[rigid-ion Morse (force field)] Ca2GeO4 (P-3m1, No. 164): structural energy difference relative to the P21/c form = 88.21 meV atom⁻¹
[DFT (PBEsol)] Sc2TaNbO8 (I-4): average electron effective mass = 2.43 m₀
[AM05] Sn2GeSiO6 (R3, No. 146): average electron effective mass = 0.87 m₀
[DFT (PBEsol)] cubic perovskite CsSnF3: formation energy from the elements = -2.45 eV atom⁻¹
[SevenNet-l3i5 (machine-learned potential)] K4ZnHgCl8 (Pm): formation energy from the elements = -1.56 eV atom⁻¹
[DFT (r2SCAN)] Zn6Cu2CO (P4/mmm, No. 123): density of electronic states g(E) within roughly 0.2 eV on either side of the Fermi level = 0.245 states/eV per atom
[DFT (PBEsol)] rock-salt CaSe (Fm-3m), +2.4% uniaxial strain along [111], other dimensions held: softest optical mode frequency at q = 0 (negative if unstable) = 171.6 cm-1, mean electronic dielectric constant ε∞ = 5.783, n_avg (long-wavelength limit, mean over directions) = 2.405, birefringence Δn (ne − no) = 0.009; vs lab value: unstrained CaSe (B1, Fm-3m): refractive index = 2.274 (at 589 nm); unstrained CaSe (rock-salt, Fm-3m): electronic permittivity = 5.04
[PW91] ZnGeN2 (R3m, No. 160), under biaxial strain of +1.6% in the (0001) plane: volume per atom = 12.4 Å³/atom; vs lab value: unstrained ZnGeN2 (Pna21): volume = 11.40 Å³/atom (diffraction)
[r2SCAN+D4] 6H-ZnS (P63mc, No. 186), P63mc starting geometry: formation energy from the elements = -1.04 eV atom⁻¹; vs lab value: ZnS (F-43m): formation enthalpy = -205.98 kJ/mol (298 K, more stable of two crystalline forms)
[revTPSS] InSb, +2% [001] uniaxial strain: volume per atom = 35.3 Å³/atom; vs lab value: unstrained InSb (F-43m): volume = 34.12 Å³/atom (diffraction)
[DFT (r2SCAN)] tetragonal ZrO2, +2.4% [110] uniaxial strain: average electron effective mass = 0.80 m₀
[DFT (PBE)] HfZrN2Br2, 2D sheet: ionization energy = 6.31 eV
[EAM (force field)] CoAgCu (Imm2, No. 44): volume per atom = 13.7 Å³/atom
[SevenNet-l3i5+D3(BJ) (machine-learned potential)] InGaPSb (Pmm2, No. 25), under biaxial strain of -1.2% in the (100) plane: total energy per atom referenced to zero strain = 2.257 meV atom⁻¹, average of the two in-plane principal stresses (tension taken as positive) = -1.129 GPa
[DFT (r2SCAN)] K3Sb (P63/mmc) (remark: without LO-TO splitting): maximum zone-center phonon frequency (no LO-TO splitting) = 135 cm-1
[DFT-LDA] Ge2SiN4 (P21/m, No. 11): average electron effective mass = 0.36 m₀